DFT (LDA) run on Si₃C (R3m), ε_[11̄00] = -1.5%, uniaxial finished: volume per atom = 14 A^3/atom
DFT-PBE run on WMo7N8 (P2/m) finished: a = 4.956 Å, length of lattice vector b = 2.857 Å, c-axis lattice parameter = 11.41 Å, ρ_calc = 9.944 g/cm3, avg. NN distance r_NN = 2.174 Å, β angle of the conventional unit cell = 90.01 degrees
PET-MAD-S 1.6+D3(BJ) (machine-learned potential) run on SnSi₂CGe₂ (P3m1), -2% equibiaxial strain in (0001) finished: E_strained − E_unstrained = 10.40 meV per atom, average in-plane stress (tensile positive) = -4.486 GPa
MEAM (force field) run on Pd (Fm-3m) finished: G_H = 49.76 GPa, VRH Young's modulus = 137.6 GPa, ΔE vs. HCP = -19.97 meV per atom, Poisson's ratio (Voigt–Reuss–Hill average) = 0.383, longitudinal sound velocity v_l (polycrystalline) = 4.673 km s⁻¹, isotropic aggregate V_S = 2.035 km s⁻¹; vs lab value: shear modulus = 46.15 GPa (cubic, 298 K), Young's modulus = 112 GPa, Poisson's ratio = 0.39 (polycrystal, 295 K), longitudinal speed of sound = 4.64 km/s (cubic, 0 K), transverse speed of sound = 1900 m/s (fcc)
PW91 run on Ge2Se3S, sheet, on the lattice of Sn2Se3S finished: E_vac − E_VBM = 6.4 eV
DFT-PBEsol run on ZnCdGaAl₃O₈ (R3m), +1.5% equibiaxial strain in (0001) finished: harmonic average of the effective mass of holes over crystal directions = 1.716 m₀, E_strained − E_unstrained = 4.896 meV per atom, average in-plane stress (tensile positive) = 5.055 GPa
DFT-PBE run on GeSi9 (Imm2) (remark: doubtful: it includes the strain energy of another functional's geometry) finished: heat of formation = 0.0 eV per atom
DFT (LDA) run on GeBiSbSe4, sheet (remark: doubtful) finished: work function Φ = 5.7 eV
DFT-PBE run on Sn₂Ge₃Se₃Te₂ (R3m), ε_[010] = +1.2%, uniaxial finished: E_strained − E_unstrained = 0.589 meV per atom, axial stress under uniaxial loading (tensile positive) = 0.626 GPa
PBE0@PBE run on GaAlN₂ (P3m1), -2.4% biaxial strain parallel to (112̄0), zero out-of-plane strain finished: calculated lowest direct bandgap = 4.920 eV
PBE+D3(BJ) run on gallium antimonide finished: volume per atom = 29 A^3/atom
GFN1-xTB (tight binding) run on In₂GaAlN₄ (Pm), +2% uniaxial deformation along [001], cell otherwise fixed finished: E_strained − E_unstrained = 2.458 meV per atom, axial stress under uniaxial loading (tensile positive) = 2.584 GPa